Simulation summary

Q: What does DFT (r2SCAN) give for VSi2 (vanadium silicide) (space group Cmcm, orthorhombic)?
A: The D_calc is 4.598 g/cc, the mean nearest-neighbour distance is 2.446 Å, the lattice parameter a is 3.382 Å, the b-axis lattice constant is 12.96 Å, the unit cell dimension c is 3.531 Å and the mean distance between the vanadium site and the 10 closest atoms is 2.572 Å.
Measurements on VSi2 (hexagonal, P6222) find a density of 4.5 g/cm³.

Task: estimate the DFT (r2SCAN) result for RuRhP (space group F-43m).
Answer: D_calc 9.315 g/cc, mean nearest-neighbour distance 2.387 Å, lattice parameter a 5.513 Å and mean distance between the rhodium site and the 4 closest atoms 2.387 Å

Task: estimate the DFT (r2SCAN) result for CoNiSi2 (cobalt nickel silicide) (space group P4mm, tetragonal).
Answer: D_calc 6.472 g/cc, mean nearest-neighbour distance 2.326 Å, lattice parameter a 3.078 Å, unit cell dimension c 4.707 Å and mean distance between the cobalt site and the 10 closest atoms 2.468 Å

Task: estimate the DFT (PBEsol) result for delta-HfN.
Answer: D_calc 14.01 g/cc, mean nearest-neighbour distance 2.251 Å, lattice parameter a 4.502 Å and mean distance between the hafnium site and the 6 closest atoms 2.251 Å
In experiments on it, the density is 13840 kg/m³ and a = 4.525 Å (rock-salt).

Task: estimate the DFT (r2SCAN) result for BaN2 (space group C2/c).
Answer: D_calc 4.957 g/cc, mean nearest-neighbour distance 1.694 Å, lattice parameter a 7.143 Å, b-axis lattice constant 4.407 Å, unit cell dimension c 7.280 Å and β (conventional cell) 104.9 degrees
Experimentally, it has a = 7.161, b = 4.378, c = 7.219 Å (298 K, powder X-ray diffraction, on the paper's own axes).

Q: What does DFT (r2SCAN) give for ordered Cs0.5Na0.5MgAs0.5P0.5 (space group Imm2, orthorhombic)?
A: The D_calc is 3.041 g/cc, the mean nearest-neighbour distance is 2.883 Å, the lattice parameter a is 6.259 Å, the b-axis lattice constant is 6.266 Å, the unit cell dimension c is 17.29 Å and the average distance from P to its 4 nearest neighbors is 2.613 Å.

Q: What does DFT (PBEsol) give for CrGeSTe (space group R-3m, rhombohedral)?
A: The D_calc is 5.834 g/cc, the mean nearest-neighbour distance is 2.662 Å, the lattice parameter a is 3.865 Å, the unit cell dimension c is 37.52 Å and the mean distance between the chromium site and the 6 closest atoms is 2.657 Å.

Q: What does DFT (r2SCAN) give for TiHg intermetallic (space group Pmma, orthorhombic)?
A: The D_calc is 11.08 g/cc, the mean nearest-neighbour distance is 2.917 Å, the lattice parameter a is 4.735 Å, the b-axis lattice constant is 3.090 Å, the unit cell dimension c is 5.090 Å and the mean distance between the mercury site and the 12 closest atoms is 2.982 Å.

Q: What does DFT (r2SCAN) give for ZnLaNi2As2 (space group P-3m1)?
A: The D_calc is 7.764 g/cc, the mean nearest-neighbour distance is 2.559 Å, the lattice parameter a is 4.077 Å, the unit cell dimension c is 7.006 Å and the mean distance between the zinc site and the 12 closest atoms is 2.679 Å.

Task: estimate the DFT (r2SCAN) result for MoNi3 intermetallic (space group P63/mmc, hexagonal).
Answer: D_calc 9.750 g/cc, mean nearest-neighbour distance 2.512 Å, lattice parameter a 5.030 Å, unit cell dimension c 4.229 Å and shortest interatomic distance involving Mo 2.515 Å

Q: What does DFT (r2SCAN) give for Ba2AgAuSb2 (barium silver gold antimonide) (space group Pc, monoclinic)?
A: The D_calc is 7.187 g/cc, the mean nearest-neighbour distance is 3.050 Å, the lattice parameter a is 6.760 Å, the b-axis lattice constant is 6.760 Å, the unit cell dimension c is 8.982 Å and the β (conventional cell) is 112.1 degrees.

Task: estimate the DFT (r2SCAN) result for ordered CoSn0.25Si1.75 (space group P-43m, cubic).
Answer: D_calc 5.710 g/cc, mean nearest-neighbour distance 2.320 Å, lattice parameter a 5.431 Å, average distance from Si to its 4 nearest neighbors 2.339 Å and average distance from Sn to its 4 nearest neighbors 2.451 Å

Task: estimate the DFT (r2SCAN) result for NiPd4Al5 (space group P4/mmm).
Answer: D_calc 7.493 g/cc, mean nearest-neighbour distance 2.600 Å, lattice parameter a 3.018 Å, unit cell dimension c 15.07 Å and average Pd-site bond length (first coordination sphere) 2.737 Å

Task: estimate the DFT (r2SCAN) result for Sn3HfO8 (tin hafnium oxide) (space group C2/m, monoclinic).
Answer: D_calc 7.499 g/cc, mean nearest-neighbour distance 2.061 Å, lattice parameter a 9.559 Å, b-axis lattice constant 6.420 Å, unit cell dimension c 4.782 Å and β (conventional cell) 90.18 degrees

Task: estimate the DFT (r2SCAN) result for ScZrRhCu intermetallic (space group F-43m, cubic) (+2.25% equibiaxial strain in (001)).
Answer: D_calc 7.181 g/cc, mean nearest-neighbour distance 2.834 Å, distance from copper to the closest atom in its first coordination shell 2.834 Å, maximum first-shell Cu–neighbour separation r_max 2.834 Å and out-of-plane strain ε⊥ for the (001) orientation -2.644 %

Q: What does DFT (r2SCAN) give for V2Mn3Si (vanadium manganese silicide) (space group R-3m, rhombohedral) (remark: doubtful)?
A: The D_calc is 6.346 g/cc, the mean nearest-neighbour distance is 2.503 Å, the lattice parameter a is 4.811 Å, the unit cell dimension c is 11.55 Å and the mean distance between the vanadium site and the 16 closest atoms is 2.833 Å.

Q: What does DFT (r2SCAN) give for HfAuAl intermetallic (space group F-43m, cubic) (+0.5% equibiaxial strain in (001))?
A: The D_calc is 10.96 g/cc, the mean nearest-neighbour distance is 2.706 Å, the distance from aluminum to the closest atom in its first coordination shell is 2.706 Å, the maximum first-shell Al–neighbour separation r_max is 2.706 Å and the out-of-plane strain ε⊥ for the (001) orientation is -0.484 %.

Task: estimate the r2SCAN+rVV10 result for SnFe2I6 (tin iron iodide) (space group C2/m, monoclinic).
Answer: D_calc 5.230 g/cc, mean nearest-neighbour distance 2.851 Å, lattice parameter a 17.81 Å, b-axis lattice constant 4.185 Å, unit cell dimension c 8.662 Å and β (conventional cell) 102.8 degrees

Q: What does DFT (r2SCAN) give for TaTiSi (tantalum titanium silicide) (space group Fmmm, orthorhombic)?
A: The D_calc is 9.043 g/cc, the mean nearest-neighbour distance is 2.584 Å, the lattice parameter a is 4.993 Å, the b-axis lattice constant is 8.645 Å, the unit cell dimension c is 8.742 Å and the mean distance between the tantalum site and the 15 closest atoms is 2.998 Å.

Q: What does DFT (r2SCAN) give for AgAlSe2 (space group Pmn21)?
A: The D_calc is 4.881 g/cc, the mean nearest-neighbour distance is 2.404 Å, the lattice parameter a is 4.052 Å, the b-axis lattice constant is 8.396 Å, the unit cell dimension c is 5.855 Å and the average distance from Se to its 4 nearest neighbors is 2.538 Å.
When AgAlSe2 (chalcopyrite, I-42d) is measured, the density is 5.07 g/cm³ (X-ray).

Q: What does DFT (r2SCAN) give for LaZrBiO6 (space group P312)?
A: The D_calc is 6.475 g/cc, the mean nearest-neighbour distance is 2.147 Å, the lattice parameter a is 5.546 Å, the unit cell dimension c is 5.151 Å and the mean distance between the bismuth site and the 6 closest atoms is 2.106 Å.

Q: What does r2SCAN+D3(BJ) give for MgAcSiBr (space group R-3m, rhombohedral)?
A: The D_calc is 4.896 g/cc, the mean nearest-neighbour distance is 2.956 Å, the lattice parameter a is 4.533 Å, the unit cell dimension c is 41.09 Å and the mean distance between the silicon site and the 7 closest atoms is 2.918 Å.

Task: estimate the DFT (r2SCAN) result for AlB2-type YB2.
Answer: D_calc 5.036 g/cc, mean nearest-neighbour distance 2.175 Å, lattice parameter a 3.301 Å, unit cell dimension c 3.863 Å and average distance from Y to its 12 nearest neighbors 2.713 Å
When YB2 (P6/mmm) is measured, the density is 5.07 g/cm³ (AlB2 type, calculated from lattice constants, X-ray density) and a = 3.304, c = 3.846 Å (AlB2 type).

Task: estimate the DFT (r2SCAN) result for Zn2SeTe (space group R-3m).
Answer: D_calc 6.634 g/cc, mean nearest-neighbour distance 2.728 Å, lattice parameter a 3.879 Å, unit cell dimension c 19.44 Å and mean distance between the zinc site and the 6 closest atoms 2.766 Å